Computed values

We ran SevenNet-l3i5 (machine-learned potential) on Ir3Pt9Al4 (Amm2) and found that its modulus of rigidity (Hill average) is 73.78 GPa, its VRH-averaged elastic modulus E is 200.7 GPa, its VRH Poisson's ratio is 0.360, its polycrystalline P-wave velocity is 4.451 km s⁻¹, its transverse sound velocity v_t of the polycrystalline aggregate is 2.082 km s⁻¹ and its Debye temperature from elastic constants is 283.7 K.
We ran GGA-PBEsol on TaSi3C4 (Amm2) (remark: without LO-TO splitting) and found that its highest-frequency Γ mode without LO–TO splitting is 812 cm⁻¹.
When RuVTi₂N₄ (No. 187) is calculated with MS-PBEl, the cell volume per atom is 10 Å³/atom.
When Ni₂Ir₅Si₂Ge₂ (No. 156) is calculated with r²SCAN, the ρ is 13.84 g/cc, the mean nearest-neighbour distance is 2.478 Å, the unit-cell edge length a is 4.060 Å, the lattice constant c is 10.76 Å and the Ir-site bond distance averaged over the first neighbor shell is 2.693 Å.
When AlSnTe3 (P-31m) is calculated with rev-vdW-DF2, the formation energy is -0.2 eV atom⁻¹.
We ran LDA on tetragonal GaAgS₂ and found that its computed electronic band gap is 0.8 eV. Experiment gives GaAgS2 (I-42d) a band gap of 2.64 eV (optical absorption edge).
When NbFeBiSrO₆ (No. 146) (-1.5% (0001) biaxial strain) is calculated with mBEEF, the cell volume per atom is 13 Å³/atom.
We ran r²SCAN+D3(BJ) on CuN₂ (No. 166) (remark: without LO-TO splitting) and found that its highest-frequency Γ mode without LO–TO splitting is 349 cm⁻¹.
We ran PET-MAD-S 1.6 (machine-learned potential) on VMoSi3C5 (P3m1) and found that its cell volume per atom is 11 Å³/atom.
When GdNaS2 (R-3m) is calculated with GGA-PBEsol, the ρ is 4.498 g/cc, the mean nearest-neighbour distance is 2.788 Å, the unit-cell edge length a is 3.982 Å, the lattice constant c is 19.71 Å and the Na-site bond length averaged over the 6 nearest neighbours is 2.908 Å. In experiments on it, a = 4.009, c = 19.87 Å (α-NaFeO2 type, X-ray diffraction).
When Ti₃S₅Se (No. 146) is calculated with r²SCAN+rVV10, the cell volume per atom is 20 Å³/atom.
We ran r²SCAN on In₆Mg₂SrBa (No. 21) (-1.5% (001) biaxial strain) and found that its cell volume per atom is 28 Å³/atom.